r2SCAN run on TaTiN (space group P3m1) finished: basal-plane ρe-ph at 300 K = 23.63 micro-ohm cm, phonon-limited resistivity along the c axis at 300 K = 15.07 micro-ohm cm, dimensionless electron–phonon coupling λel-ph = 0.217, electronic mean free path ℓ at 300 K = 12.31 nm
PBEsol run on InTi2N MAX phase finished: basal-plane ρe-ph at 300 K = 31.21 micro-ohm cm, phonon-limited resistivity along the c axis at 300 K = 32.09 micro-ohm cm, dimensionless electron–phonon coupling λel-ph = 0.409, electronic mean free path ℓ at 300 K = 7.913 nm
r2SCAN run on Ti2CN (space group P-6m2) finished: basal-plane ρe-ph at 300 K = 39.65 micro-ohm cm, phonon-limited resistivity along the c axis at 300 K = 9.848 micro-ohm cm, dimensionless electron–phonon coupling λel-ph = 0.470, electronic mean free path ℓ at 300 K = 7.315 nm
PBEsol run on rubidium (space group Im-3m), +2.4% isotropic strain within the (111) plane finished: basal-plane ρe-ph at 300 K = 17.50 micro-ohm cm, phonon-limited resistivity along the c axis at 300 K = 15.46 micro-ohm cm, dimensionless electron–phonon coupling λel-ph = 0.197, electronic mean free path ℓ at 300 K = 15.99 nm [experiment: unstrained Rb (Im-3m): resistivity = 12.5 μΩ cm (DC)]
PBEsol run on AuIn2 (space group Fm-3m), -1% biaxial strain in the (001) plane finished: basal-plane ρe-ph at 300 K = 7.570 micro-ohm cm, phonon-limited resistivity along the c axis at 300 K = 7.184 micro-ohm cm, dimensionless electron–phonon coupling λel-ph = 0.379, electronic mean free path ℓ at 300 K = 15.91 nm [experiment: unstrained AuIn2 (Fm-3m): resistivity = 8 μΩ cm (295 K, quoted from Jan et al.), resistivity = 6.3 μΩ cm (273 K)]
PBEsol run on AlB2-type NbB2 (space group P6/mmm), -1% uniaxial strain along [0001] finished: basal-plane ρe-ph at 300 K = 8.347 micro-ohm cm, phonon-limited resistivity along the c axis at 300 K = 7.666 micro-ohm cm, dimensionless electron–phonon coupling λel-ph = 0.681, electronic mean free path ℓ at 300 K = 8.221 nm [experiment: unstrained NbB2 (P6/mmm): resistivity = 32 μΩ cm (300 K), resistivity = 12 μΩ cm (298 K, probably sintered sample), electron–phonon coupling constant = 0.36 (polycrystal, by McMillan's formula, McMillan formula from calorimetric Tc and Debye temperature)]
PBEsol run on Zr3MoAl2N2 (space group P3m1), on the lattice of Ti3MoAl2N2 finished: basal-plane ρe-ph at 300 K = 18.75 micro-ohm cm, phonon-limited resistivity along the c axis at 300 K = 190.8 micro-ohm cm, dimensionless electron–phonon coupling λel-ph = 0.285, electronic mean free path ℓ at 300 K = 8.076 nm
r2SCAN run on hexagonal tungsten carbide (space group P-6m2), +2.4% strain along [0001], no Poisson relaxation finished: basal-plane ρe-ph at 300 K = 16.64 micro-ohm cm, phonon-limited resistivity along the c axis at 300 K = 10.41 micro-ohm cm, dimensionless electron–phonon coupling λel-ph = 0.134, electronic mean free path ℓ at 300 K = 26.47 nm [experiment: unstrained WC (WC type, P-6m2): resistivity = 19.2 μΩ cm; unstrained WC (δ-WC, hexagonal, P-6m2): resistivity = 20 μΩ cm]